Calculations on nickel (Im-3m, No. 229) with LDA yield a N(E) within ~0.2 eV of EF of 1.904 states/eV per atom, a mean Fermi speed of 2.627 10⁵ m/s, a near-EF spin polarization of -28.71 % and a largest atomic spin magnetic moment of 0.365 Bohr magnetons. As measured, Ni (fcc, Fm-3m) has an ordered moment of 0.6 μB (for Ni, 0 K, neutron diffraction).
Calculations on Nb2MnFeIr2Al2 (P-4m2, No. 115) (-0.75% biaxial strain in the (001) plane) with r²SCAN yield a N(E) within ~0.2 eV of EF of 0.182 states/eV per atom, a near-EF spin polarization of 75.99 %, a largest atomic spin magnetic moment of 1.671 Bohr magnetons, an elastic strain energy of -51.79 meV/atom and an average in-plane stress (σxx + σyy)/2 (tensile > 0) of -2.738 GPa.
With HSE06, we obtain for MnPb3S2Te2 (R-3m, No. 166) a largest atomic spin magnetic moment of 4.576 Bohr magnetons.
Calculations on ZrTiNi2Ge4 (P4mm) with PBEsol yield a N(E) within ~0.2 eV of EF of 0.687 states/eV per atom.
Calculations on ilmenite-type zinc metatitanate (+3% biaxial strain in the (0001) plane, other dimensions held) with HSE06 yield a computed smallest direct gap of 4.759 eV, an elastic strain energy of 26.99 meV/atom and an average in-plane stress (σxx + σyy)/2 (tensile > 0) of 13.78 GPa. As measured, unstrained ZnTiO3 (R-3) has a band gap of 3.1 eV.
With HSE06, we obtain for MgCd2Zn3Te6 (P3m1, No. 156) an atomic volume of 31.8 Å³/atom.
Calculations on AgAlS2 (P3m1) (+4.5% shear strain between [1-100] and [0001]) with HSE06 yield a computed smallest direct gap of 2.910 eV, a hole effective mass mh* harmonically averaged over directions of 0.660 m_0, an elastic strain energy of 2.626 meV/atom and a σ_shear of 1.016 GPa. In experiments on unstrained AgAlS2 (I-42d), the band gap is 3.19 eV (single crystal, 300 K, thermoreflectance).
Calculations on Sr2MnO3 (C2/c, No. 15) (+1% biaxial strain in the (001) plane) with PBEsol (remark: not the ground state) yield an atomic volume of 15.4 Å³/atom.
With r²SCAN, we obtain for Ag3Cd2SbO6 (C2/m, No. 12) (on the lattice of Ag3Cd2BiO6) a bulk modulus K of 90 GPa.
With r²SCAN, we obtain for cubic lanthanum aluminium oxide (Pm-3m, No. 221) an absorption edge at α = 10 μm⁻¹ of 5.189 eV, an optical reflectance for 589 nm light of 13.02 %, a refractive index n (λ = 589 nm) of 2.129, an extinction coefficient κ (λ = 589 nm) of 0.000, a refractive index n (λ = 193 nm) of 2.176 and an extinction coefficient κ (λ = 193 nm) of 0.805. As measured, LaAlO3 (R-3c) has a refractive index of 2 (single crystal, at 611 nm).
With PBEsol, we obtain for α-alane (aluminum trihydride) a lowest zone-centre optic mode frequency (negative when imaginary) of 287.2 cm^-1, an ε∞ (isotropic average) of 5.050, a long-wavelength index of refraction (isotropic average) of 2.247 and a double refraction (ne − no) of 0.045.
With TASK, we obtain for TiPd2 (I4/mmm, No. 139) (-1.5% uniaxial strain along [100]) a N(E) within ~0.2 eV of EF of 0.546 states/eV per atom and a mean Fermi speed of 3.853 10⁵ m/s.
Calculations on Sn5Ge3Si2 (Imm2) with PET-MAD-S 1.6 (machine-learned potential) yield an E_form of 0.10 eV atom⁻¹.
With PET-MAD-S 1.6+D3(BJ) (machine-learned potential), we obtain for MgSn2O3 (C2/m, No. 12) (-2% biaxial strain in the (001) plane) an atomic volume of 16.0 Å³/atom.
Calculations on TaNbPt2Se6Te2 (P3m1, No. 156) with HSE06 yield a computed bandgap of 0.00 eV.
Calculations on KAg3CdC6N6 (P312, No. 149) with PBE0 yield a computed smallest direct gap of 4.296 eV.
Calculations on GeAs4S7 (P-3m1, No. 164) with rev-vdW-DF2 (remark: doubtful) yield a hole effective mass mh* harmonically averaged over directions of 0.479 m_0.
Calculations on Li2YbGdF8 (I-4, No. 82) with SevenNet-0 (machine-learned potential) (remark: without LO-TO splitting) yield a maximum zone-center phonon frequency (no LO-TO splitting) of 402 cm^-1.
With LDA (VWN), we obtain for Ti3Zn (I4/mmm, No. 139) a N(E) within ~0.2 eV of EF of 0.987 states/eV per atom and a mean Fermi speed of 2.094 10⁵ m/s.
Calculations on Ir3Ni2Cu (P4mm) with PBEsol yield a ρ of 16.73 g cm⁻³, a ⟨dNN⟩ of 2.547 Å, a lattice parameter along the a axis of 2.674 Å, a c of 10.52 Å and a ⟨d⟩ from the Ir site to its 12 NNs of 2.633 Å.
Calculations on PbSn2ZnS4 (P2/m) with PET-OMAD-S (machine-learned potential) yield an atomic volume of 22.1 Å³/atom.
With PET-OMat-S (machine-learned potential), we obtain for Zr2Co2Ag (P4/mbm, No. 127) an atomic volume of 16.5 Å³/atom.
Calculations on InAl3As4 (Amm2, No. 38) with HSE06 yield an atomic volume of 24.1 Å³/atom.
Calculations on PbCrF6 (R-3m, No. 166) with mBEEF yield an atomic volume of 13.2 Å³/atom.
With HSE06, we obtain for Ba3SrMg4 (P4/mmm, No. 123) (+3% uniaxial strain along [001]) a N(E) within ~0.2 eV of EF of 0.691 states/eV per atom.
With r²SCAN, we obtain for CaMg5Se6 (C2/m, No. 12) (+1.6% biaxial strain in the (100) plane) a computed bandgap of 2.62 eV.
With HSE06, we obtain for Sr2Rh4NiP3 (P-4m2, No. 115) (+2% biaxial strain in the (100) plane) a magnetic moment of 0.10 μ_B/atom.
With GW (G0W0@HSE06), we obtain for Cs2TaOBr5 (I4mm, No. 107) (on the lattice of Cs2TaOCl5) a computed bandgap of 4.50 eV.
With PBEsol, we obtain for MgNbRuAl (F-43m, No. 216) (remark: doubtful) an ε∞ (isotropic average) of 30.01 and a long-wavelength index of refraction (isotropic average) of 5.478.
With LDA, we obtain for MgPdBN (P4/nmm, No. 129) (remark: doubtful: it includes the strain energy of another functional's geometry) an E_form of -0.70 eV atom⁻¹.
Calculations on CaTiIrAl (F-43m) with mBJ+SOC yield a computed bandgap of 0.72 eV.
With r²SCAN, we obtain for TiFeNi2 (I4/mmm) (remark: doubtful) an E_form of -0.29 eV atom⁻¹.